Simulation summary

## lithium yttrium bismuth telluride (Li<sub>2</sub>YBiTe<sub>4</sub>) (P2/m)
r²SCAN results
remark: doubtful
m<sub>e</sub>*: 0.28 m_e

## Pb<sub>2</sub>SnSTe<sub>2</sub> (P3m1), P = 6 GPa
r²SCAN results
remark: doubtful
shortest bond length from Pb to its first coordination sphere: 2.926 Å

## SiSSe (Ima2), P = 8 GPa
GW (G0W0@HSE06) results
calculated energy band gap: 3.17 eV

## intermetallic Sc<sub>3</sub>Zr (P4/mmm)
r²SCAN results
N(E) within ~0.2 eV of E<sub>F</sub>: 1.479 states/eV per atom
mean Fermi speed: 2.303 10⁵ m/s
G<sub>H</sub>: 27.02 GPa
Hill-averaged Young's modulus: 70.56 GPa
C<sub>11</sub>: 109.7 GPa
C<sub>12</sub>: 18.74 GPa

## Al<sub>4</sub>P<sub>2</sub>AsSb (I-4)
GFN1-xTB (tight binding) results
remark: without LO-TO splitting
highest phonon wavenumber at q = 0 (without LO–TO splitting): 415 1/cm

## barium copper arsenide (BaCuAs<sub>2</sub>) (Cmcm)
HSE06 results
N(E) within ~0.2 eV of E<sub>F</sub>: 0.219 states/eV per atom

## CuAg<sub>3</sub>Si<sub>2</sub>Se<sub>6</sub> (P1)
HSE06 results
heat of formation: -0.37 eV atom⁻¹

## scandium aluminum nitride (Sc<sub>5</sub>AlN<sub>6</sub>) (Pmmm)
r²SCAN results
volume per atom: 11.0 Å3/atom

## Sr2Fe2OS2Cl2 (I4/mmm)
PBEsol+DMFT results
highest long-lived on-site d-electron moment in the paramagnetic (PM) phase: 3.831 μB
largest unscreened (instantaneous) d-shell local moment: 3.855 μB

## AuC<sub>2</sub>N<sub>3</sub> (Cmcm)
LDA results
calculated min. direct gap: 1.972 eV

## intermetallic Mo<sub>4</sub>Pt<sub>3</sub>Rh (Cmm2)
r²SCAN results
N(E) within ~0.2 eV of E<sub>F</sub>: 0.518 states/eV per atom

## intermetallic MgYZn<sub>2</sub>Pb (I-4m2)
PBEsol results
lowest Γ-point phonon frequency excluding acoustic modes (imaginary reported as negative): 65.88 1/cm

## tin lead silicide (Sn<sub>2</sub>PbSi<sub>5</sub>) (Cmm2)
PBEsol results
heat of formation: 0.23 eV atom⁻¹

## indium aluminum arsenide (InAl<sub>2</sub>As<sub>3</sub>) (I-4m2), same cell size and shape as InAl<sub>2</sub>P<sub>3</sub>
r²SCAN results
remark: without LO-TO splitting
highest phonon wavenumber at q = 0 (without LO–TO splitting): 417 1/cm

## AlSiP (R3m), under biaxial strain of +0.75% in the (11-20) plane
PBEsol0 results
calculated energy band gap: 2.35 eV

## SbInSe<sub>2</sub> (Cm)
r²SCAN results
remark: without LO-TO splitting
highest phonon wavenumber at q = 0 (without LO–TO splitting): 181 1/cm

## ordered Cs<sub>0.2</sub>K<sub>0.8</sub>F (C2/m)
r²SCAN results
low-frequency dielectric constant: 6.5

## intermetallic Ta<sub>2</sub>Nb (I4/mmm)
vdW-DF-cx results
remark: without LO-TO splitting
highest phonon wavenumber at q = 0 (without LO–TO splitting): 182 1/cm

## strontium palladium oxide (SrPdO<sub>3</sub>) (C2/m), under biaxial strain of -1% in the (010) plane
SOGGA11 results
⟨ε<sub>∞</sub>⟩: 5.302
orientationally averaged refractive index in the long-wavelength limit: 2.303

## GeSi<sub>2</sub> (I-4m2), under biaxial strain of -3% in the (001) plane
M11 results
calculated energy band gap: 4.51 eV

## vanadium dioxide (P6<sub>3</sub>/mmc)
HSE03 results
highest spin moment of any atom: 1.003 μB

## intermetallic ScZn<sub>2</sub> (P-62m)
PBEsol results
lowest Γ-point phonon frequency excluding acoustic modes (imaginary reported as negative): 113.5 1/cm

## K3Ta2BiO9 (P-3m1), +0.75% biaxial strain in the (0001) plane
HSE06 results
remark: without LO-TO splitting
highest phonon wavenumber at q = 0 (without LO–TO splitting): 884 1/cm

## ordered In<sub>0.2</sub>Al<sub>0.8</sub>N (I-4)
PBEsol results
orientationally averaged refractive index in the long-wavelength limit: 2.280
optical anisotropy Δn (n<sub>e</sub> − n<sub>o</sub>): 0.004
measured: In0.2Al0.8N (alloy, P63mc): size of the birefringence = 0.068 (film, at 413 nm, optically positive, spectroscopic ellipsometry)

## intermetallic Ba<sub>2</sub>CaAl (P4mm)
HSE06 results
C<sub>13</sub>: 10.39 GPa
C<sub>33</sub>: 19.44 GPa
C<sub>44</sub>: 7.82 GPa
VRH Poisson's ratio: 0.249
longitudinal acoustic velocity (polycrystalline average): 2.851 km s⁻¹
speed of sound (shear waves, polycrystal): 1.647 km s⁻¹

## intermetallic NiCu<sub>3</sub>In<sub>2</sub> (P-3m1)
r²SCAN results
N(E) within ~0.2 eV of E<sub>F</sub>: 0.299 states/eV per atom

## intermetallic Fe<sub>4</sub>Ag<sub>5</sub> (I4/mmm)
LDA results
N(E) within ~0.2 eV of E<sub>F</sub>: 0.643 states/eV per atom
near-E<sub>F</sub> spin polarization: -46.04 %
highest spin moment of any atom: 2.547 μB

## TiVI6 (P-31m), on the lattice of ZrVI6
r2SCAN+D3(BJ) results
magnetic moment per atom: 0.38 μ_B/atom

## Mg2As2O7 (C2/m), at 15 GPa
PBEsol results
remark: without LO-TO splitting
highest phonon wavenumber at q = 0 (without LO–TO splitting): 1053 1/cm
measured: Mg2As2O7 (C2/m) at ambient pressure: highest zone-centre phonon = 1006 cm⁻¹ (powder, highest infrared absorption maximum)

## intermetallic TaFe<sub>2</sub>In (Fm-3m)
PBEsol results
N(E) within ~0.2 eV of E<sub>F</sub>: 0.308 states/eV per atom
mean Fermi speed: 1.843 10⁵ m/s
G<sub>H</sub>: 117.1 GPa
Hill-averaged Young's modulus: 298.8 GPa
C<sub>11</sub>: 364.6 GPa
C<sub>12</sub>: 151.0 GPa

## cadmium germanium nitride (I-42d)
r²SCAN results
ρ: 6.734 g/cc
mean distance to the closest neighbouring atom: 1.968 Å
cell length a: 4.933 Å
lattice constant c: 8.638 Å
mean distance d<sub>avg</sub> of the 4 nearest atoms from the Cd site: 2.273 Å

## manganese mercury chloride (MnHgCl<sub>2</sub>) (C2/m), under biaxial strain of +0.8% in the (010) plane
SOGGA11-X results
calculated energy band gap: 3.51 eV